Calculated properties

trigonal GaBP2 (P3m1, trigonal), at 1.5 GPa by PBEsol → volume 15.4 Å³ per atom
GeSi3 (P3m1) by SCAN → volume 20.6 Å³ per atom
tetragonal Ta2Co (I4/mcm, tetragonal) by PET-OMat-S (machine-learned potential) → volume 15.5 Å³ per atom [experiment: volume = 15.49 Å³/atom (diffraction)]
InAl2As3 (I-4m2) by PET-OMAD-S (machine-learned potential) → volume 24.5 Å³ per atom
fcc Ti, at 12 GPa by MEAM (force field) → volume 16.1 Å³ per atom [experiment: Ti (P63/mmc) at ambient pressure: volume = 17.66 Å³/atom (diffraction)]
hexagonal NaInO2 (P63/mmc, hexagonal) by r²SCAN → volume 15.3 Å³ per atom
tetragonal Ca2ZnN2 (I4/mmm, tetragonal) by PET-OMat-S (machine-learned potential) → volume 16.4 Å³ per atom [experiment: volume = 16.26 Å³/atom (diffraction)]
tetragonal Ti3CN2 (I4/mmm, tetragonal) by PBEsol → volume 9.5 Å³ per atom
anti-rutile Ti2N, (001) biaxial strain, ε = +1.2% by PBE → volume 12.7 Å³ per atom [experiment: unstrained Ti2N (P42/mnm): volume = 12.37 Å³/atom (diffraction)]
cristobalite-type BPO4 (I-4), +0.5% biaxial strain in the (001) plane by LDA → volume 10.2 Å³ per atom [experiment: unstrained BPO4 (I-4): volume = 10.38 Å³/atom (diffraction)]
rhombohedral Al4C3, (0001) biaxial strain, ε = -0.5% by PET-MAD-S 1.6 (machine-learned potential) → volume 11.4 Å³ per atom [experiment: unstrained Al4C3 (R-3m): volume = 11.42 Å³/atom (diffraction)]
hexagonal InPd (P-6m2, hexagonal) by PET-OMat-S (machine-learned potential) → volume 18.8 Å³ per atom
rock-salt LaTe (Fm-3m, cubic), at 4.5 GPa by PBE → volume 31.8 Å³ per atom [experiment: LaTe (Fm-3m) at ambient pressure: volume = 32.91 Å³/atom (diffraction)]
chalcopyrite GaAlAs2 by LDA → volume 22.3 Å³ per atom
B1 CsF, (001) biaxial strain, ε = -1% by PBEsol → volume 26.0 Å³ per atom [experiment: unstrained CsF (Fm-3m): volume = 27.11 Å³/atom (diffraction)]
orthorhombic CuI (Cmcm, orthorhombic) by revPBE → volume 28.1 Å³ per atom [experiment: CuI (F-43m): volume = 27.74 Å³/atom (diffraction)]
tetragonal YBi2O4I (P4/mmm, tetragonal) by PBE → volume 18.9 Å³ per atom [experiment: volume = 18.14 Å³/atom (diffraction)]
β-cristobalite SiO2 (I-42d, tetragonal), under uniaxial strain of -1% in the [001] direction by PBEsol → volume 15.3 Å³ per atom [experiment: unstrained SiO2 (P3121): volume = 12.62 Å³/atom (diffraction)]
tetragonal PdO (P42/mmc) by PET-OMAD-S (machine-learned potential) → volume 12.3 Å³ per atom [experiment: volume = 12.23 Å³/atom (diffraction)]
Li2ZrN2 (P-3m1), -0.8% biaxial strain in the (0001) plane by LDA → volume 9.6 Å³ per atom
wurtzite BP (P63mc, hexagonal), at 4 GPa by CHGNet 0.3.0 (machine-learned potential) → volume 11.4 Å³ per atom [experiment: BP (F-43m) at ambient pressure: volume = 11.68 Å³/atom (diffraction)]
B1 ScN by PBE → volume 11.4 Å³ per atom [experiment: volume = 10.94 Å³/atom (diffraction)]
MAX-phase Ti2AlN, at 15 GPa by PBE → volume 12.2 Å³ per atom
tetragonal Ag2HgI4 (P-42m, tetragonal) by PET-OMat-S+D3(BJ) (machine-learned potential) → volume 36.4 Å³ per atom [experiment: volume = 36.41 Å³/atom (diffraction)]
Ti2InC MAX phase, at 5 GPa by PBEsol → volume 14.2 Å³ per atom
tetragonal AgCuAl2 (P4/mmm, tetragonal) by PBEsol → volume 14.7 Å³ per atom
orthorhombic CdS (Cmc21, orthorhombic) by Stillinger-Weber (force field) → volume 24.8 Å³ per atom [experiment: CdS (F-43m): volume = 24.81 Å³/atom (diffraction)]
2H-SiC, at 5 GPa by optB88-vdW → volume 10.3 Å³ per atom [experiment: SiC (P63mc) at ambient pressure: volume = 10.34 Å³/atom (diffraction)]
rock-salt SrO, (001) biaxial strain, ε = +0.75% by PET-OMAD-S (machine-learned potential) → volume 17.0 Å³ per atom [experiment: unstrained SrO (Fm-3m): volume = 17.01 Å³/atom (diffraction)]
cubic Mg2Si (Fm-3m, cubic) by PET-OMAD-S (machine-learned potential) → volume 21.1 Å³ per atom [experiment: volume = 21.34 Å³/atom (diffraction)]
2H-CuInO2, at 2 GPa by PBEsol → volume 13.5 Å³ per atom [experiment: CuInO2 (R-3m) at ambient pressure: volume = 13.60 Å³/atom (diffraction)]
ZnO (F-43m), +2% biaxial strain in the (001) plane by Tersoff (force field) → volume 11.9 Å³ per atom [experiment: unstrained ZnO (P63mc): volume = 11.90 Å³/atom (298 K, diffraction)]